Calculated properties

crystal	space group	observed	theory	calculated band gap [eV]
Cu2WSe4	I-42m	-	HSE06	2.0
NiSc3Zr	C2/m	-	r²SCAN	0.0
Ca3N6Th2Zr	C2/m	-	HSE06	1.9
plutonium diselenide	P4/nmm	-	r²SCAN	0.0
AgF6Tl2Zn	I4/mmm	-	HSE06	2.1
half-Heusler PdSnZr	-	-	HSE06	0.7
LiSnF5	C2/c	-	HSE06	7.3
LiBe2AlTe4	I-42m	-	HSE06	2.8
As2BaNb2O11	R-3m	-	HSE06	3.6
Br6MnPdTl2	C2/m	-	HSE06	1.9
Ag2CdGeS4	Pna21	optical gap = 2.32 eV (at an unstated temperature, by diffuse reflectance spectroscopy)	HSE06	2.0
C16H15ClN2O2S	P-1	-	HSE06	4.1
orthorhombic antimony selenide	Pnma	band gap = 1.15 eV	HSE06	1.4
Hf3N8TiZr4	R-3m	-	HSE06	0.0
Ba3Pt7Sn2	R-3m	-	r²SCAN	0.0
ZrFe2P2	I4/mmm	-	r²SCAN	0.0
TaPtAl	I4mm	-	HSE06	0.0
C16H10BrNO4	P-1	-	HSE06	2.7
AgCa2Cu3Ge4	P-4m2	-	r²SCAN	0.0
NiRh2Ru	I4/mmm	-	HSE06	0.0
NpRb2S6Sc2	C2/m	-	HSE06	2.9
AmCs4F10	C2/m	-	HSE06	2.5
C15H13BrO3S	P21	-	r²SCAN+rVV10	1.9
Bi2CaO6Pb	R3	-	HSE06	3.4
Fr3S3Sc	C2/m	-	r²SCAN+rVV10	2.7
Cs2NaGdI6	Fm-3m	-	HSE06	4.0
Rb2Al(IO3)6	R-3	-	HSE06	0.0
AgF6FeZn	P-31c	-	HSE06	3.3
tin	I4/m	Sn (α, Fd-3m): band gap = 0.0 eV (0 K)	HSE06	0.0
Ba2PdPt4Sn3	P-4m2	-	HSE06	0.0
lutetium scandate	P63/mmc	-	r²SCAN	3.5
Li2Na3O6U	C2/m	-	HSE06	0.4